Simulation summary

AlIn3N2PAs (space group P1), -3% uniaxial strain along [001], other dimensions held by M08-SO => calculated band gap 3.02 eV
Cu2CdSiSTe2Se (space group Cm) by DFT (LDA) => formation energy -0.28 eV/atom
Cr1 Fe3 Zr2 (space group R3̄m) by PBEsol+DMFT (remark: not the ground state) => largest lasting moment of a d shell in the paramagnet 0.942 μB, largest instantaneous moment of a d shell 2.346 μB, mass enhancement of the quasiparticles 2.089
S2 Zr1 (space group P6₃mc) by rVV10 (remark: without LO-TO splitting) => highest zone-center phonon frequency 332 cm-1; vs measured: S2 Zr1 (1T trigonal (phase I), P-3m1): highest zone-centre phonon 332.7 cm⁻¹ (powder, Raman scattering)
wurtzite GaN (space group P6₃mc), (101̄0)-plane biaxial strain: +2% by DFT-r2SCAN => lattice constant c 5.298 Å, density 5.914 g/cm³, mean distance to the nearest neighbour 1.956 Å, shortest distance from Ga to its first shell of neighbours 1.956 Å, longest distance from Ga to its first shell of neighbours 1.985 Å, strain normal to the (10-10) plane -1.190 %; vs measured: GaN (wurtzite, P63mc): a = 3.189, c = 5.186 Å (single crystal, 5e+19 carriers per cm³, 298 K, platelets grown at high pressure, high free-electron concentration, X-ray diffraction); unstrained GaN (wurtzite, P63mc): density 6.15 g/cm³ (300 K)
ordered In₀.₅Ga₀.₂₅Al₀.₂₅P₀.₇₅As₀.₂₅ (space group Cm) by DFT-r2SCAN => formation energy -0.47 eV/atom
Ca1 K1 O4 Rb1 Sn1 (space group P2/m) by DFT-r2SCAN (remark: doubtful) => hole mass (harmonic mean over directions) 1.429 m_e
Na3HCl2 (space group P-3m1) by PET-MAD-S 1.6+D3(BJ) (machine-learned potential) => lowest optical phonon at the zone centre (negative if imaginary) 89.05 cm⁻¹